DFT results

Crystal & Symmetry & Functional & Volume [Å3/atom] & expt. \\
\hline
CsCdInTe$_{3}$ & C2/c & AM05 & 40.9 & volume = 39.58 Å³/atom (293 K, diffraction) \\